| formula | symmetry | case | functional | V/N [Å³ per atom] | expt. |
|---|---|---|---|---|---|
| CsCl-type RbI | Pm-3m | - | PW91 | 44.9 | RbI (Fm-3m): volume = 49.47 Å³/atom (diffraction) |
| B2 RhIn | - | - | SevenNet-0 (machine-learned potential) | 17.0 | volume = 16.32 Å³/atom (diffraction) |
| BN | Fmm2 | +1.2% biaxial strain in the (010) plane | GFN1-xTB (tight binding) | 9.5 | unstrained BN (F-43m): volume = 5.91 Å³/atom (diffraction) |
| Ir2P (iridium phosphide) | Fm-3m | - | DFT (LDA) | 14.0 | volume = 14.19 Å³/atom (diffraction) |
| CuAu-type InGaAs2 | - | +1.6% biaxial strain parallel to (001) | CHGNet 0.3.0 (machine-learned potential) | 26.8 | - |
| Ru2CuNi intermetallic | Pmmm | +3% biaxial strain parallel to (001) | DFT-PBE | 13.0 | - |
| cubic HfO2 | Fm-3m | - | PW91 | 11.0 | volume = 11.15 Å³/atom (diffraction) |
| Ga4S3Te3 | Immm | - | PET-OMat-S (machine-learned potential) | 22.8 | - |
| Ni3Cu3Sb2 (nickel copper antimonide) | Pmm2 | - | DFT-r2SCAN | 13.4 | - |
| TiSiC2 | P3m1 | - | PET-OMAD-S+D3(BJ) (machine-learned potential) | 11.4 | - |
| MgSnP2 (magnesium tin phosphide) | R3m | - | PET-MAD-S 1.6 (machine-learned potential) | 25.3 | - |
| Hf3ZrSe8 (hafnium zirconium selenide) | P-4m2 | - | MACE-MPA-0 (machine-learned potential) | 24.1 | - |
| NbCrAlC (niobium chromium aluminum carbide) | P-6m2 | +0.8% biaxial strain parallel to (11-20) | PET-OMAD-S (machine-learned potential) | 12.8 | - |
| CsPbI2Br | P4/mmm | - | DFT-PBEsol | 46.0 | CsPbI2Br (P21/m): volume = 48.16 Å³/atom (295 K, diffraction) |
| NaYF4 (sodium yttrium fluoride) | R-3m | - | DFT (LDA) | 12.8 | - |
| SrRuO3 (strontium ruthenium oxide) | Imma | - | DFT-PBE | 12.5 | SrRuO3 (Pnma): volume = 12.08 Å³/atom (diffraction) |
| InGa2P3 | I-4m2 | - | PET-OMat-S (machine-learned potential) | 22.6 | - |
| Ta2Nb2Si3Ge | Pm | +0.75% biaxial strain parallel to (001) | DFT-PBEsol | 16.0 | - |
| TmY2Co13C2 (thulium yttrium cobalt carbide) | P6/mmm | - | DFT-PBE | 12.6 | - |
| 33R-SiC | - | uniaxially strained by -3% along [1-100] | DFT (LDA) | 10.0 | unstrained SiC (P3m1): volume = 10.34 Å³/atom (diffraction) |
| MgF2 | Pa-3 | - | PET-MAD-S 1.6+D3(BJ) (machine-learned potential) | 9.8 | MgF2 (P42/mnm): volume = 10.87 Å³/atom (diffraction) |
| antifluorite Li2Se | - | - | PBE+D3(BJ) | 16.8 | volume = 18.05 Å³/atom (diffraction) |
| Sn | Pm-3m | - | r2SCAN+D3(BJ) | 28.0 | Sn (I41/amd): volume = 27.05 Å³/atom (diffraction) |
| NbAs (niobium arsenide) | I4_1md | - | AM05 | 17.3 | volume = 17.39 Å³/atom (diffraction) |
| BaSr2Ti3O9 (barium strontium titanium oxide) | Cmmm | -1% biaxial strain parallel to (001) | rigid-ion Morse (force field) | 12.2 | - |
| TaPbSe2 (tantalum lead selenide) | P-6m2 | - | DFT-r2SCAN | 24.6 | volume = 23.96 Å³/atom (diffraction) |
| SrCaCd4Bi4 | P2/m | - | DFT-PBEsol | 30.7 | - |
| Li2AgCd intermetallic | F-43m | - | rev-vdW-DF2 | 17.6 | - |
| AgSbSe2 | P3m1 | - | DFT-r2SCAN | 30.2 | - |
| NiCu5 | P4/mmm | - | PET-OMat-S (machine-learned potential) | 11.6 | - |
| FeSn2 | Fmmm | +2% uniaxial strain along [001] | DFT-PBE | 19.4 | unstrained FeSn2 (I4/mcm): volume = 18.92 Å³/atom (295 K, diffraction) |
| MoV3Se8 | C2/m | - | DFT-PBEsol | 18.4 | - |